DFT results

Within DFT (PBEsol), ordered In1.5Al0.5O3 [P-6m2] (+1.6% axial strain in the [11-20] direction) is found to have a volume of 12.2 Å³/atom. ordered Si0.5Ge0.5S2 [P21] was studied in r2SCAN+D3(BJ), where its volume equals 23.6 Å³/atom. Li2AgIrCl6 [P-3m1] was studied in DFT (r2SCAN), where its volume equals 28.9 Å³/atom. Within r2SCAN+SOC, InPS2Se2 [P1] is found to have a volume of 27.0 Å³/atom. Within rVV10, Lu2CCl2 [R-3m] (at 1.5 GPa) is found to have a volume of 19.8 Å³/atom. Within PET-OMAD-S (machine-learned potential), AlIn2BAs4 [Amm2] (P = 4 GPa) is found to have a volume of 21.6 Å³/atom. Within DFT (PBEsol), Sn2GeSi5 [R3m] is found to have a volume of 23.6 Å³/atom. GeSe [I4/m] was studied in r2SCAN+rVV10, where its volume equals 27.9 Å³/atom. Measurements on GeSe (Pnma) find a volume of 22.91 Å³/atom (diffraction). Within DFT (r2SCAN), Ti3W5 [Im-3m] is found to have a volume of 15.9 Å³/atom. AlSc2N3 [Immm] was studied in hybrid DFT (HSE06), where its volume equals 10.4 Å³/atom. AlIn2Lu [P4/mmm] was studied in vdW-DF2, where its volume equals 24.7 Å³/atom. NbNiCu [I4mm] was studied in MACE-MPA-0 (machine-learned potential), where its volume equals 13.7 Å³/atom. Cd2MnI5Cl [Cm] was studied in DFT (LDA), where its volume equals 29.9 Å³/atom. ordered In0.5Al0.5P0.75As0.25 [P-4m2] (-1.5% axial strain in the [110] direction) was studied in mBEEF, where its volume equals 23.4 Å³/atom. PtCd2 [Cmcm] was studied in DFT (PBEsol), where its volume equals 17.6 Å³/atom. PbCd3Se4 [Cm] was studied in PET-OMAD-S (machine-learned potential), where its volume equals 28.4 Å³/atom. TlCsO2 [R-3m] ((0001)-plane biaxial strain: -1.5%) was studied in SevenNet-0 (machine-learned potential), where its volume equals 18.7 Å³/atom. ZnTe [F-43m] (+1.5% biaxial strain in the (111) plane) was studied in DFT (LDA), where its volume equals 27.3 Å³/atom. Experimentally, unstrained ZnTe (F-43m) has a volume of 28.08 Å³/atom (diffraction). Within BEEF-vdW, Ge3Si2C3 [Fmm2] is found to have a volume of 13.7 Å³/atom. Within hybrid DFT (HSE06), Hf2B [R-3m] is found to have a volume of 16.3 Å³/atom. Within DFT (r2SCAN), Au3Zn [P-6m2] is found to have a volume of 16.8 Å³/atom. Experiment gives Au3Zn (Cmce) a volume of 16.26 Å³/atom (diffraction). Within DFT (r2SCAN), ZnCu2SiS4 [Pmn21] (P = 10 GPa) is found to have a volume of 16.3 Å³/atom. Experimentally, ZnCu2SiS4 (Pmn21) at ambient pressure has a volume of 18.26 Å³/atom (296 K, diffraction). TaPt2Cu [I4/mmm] was studied in HISS, where its volume equals 14.6 Å³/atom. Sn2Hf [Cmcm] ((001)-plane biaxial strain: -0.75%) was studied in DFT (r2SCAN), where its volume equals 22.5 Å³/atom.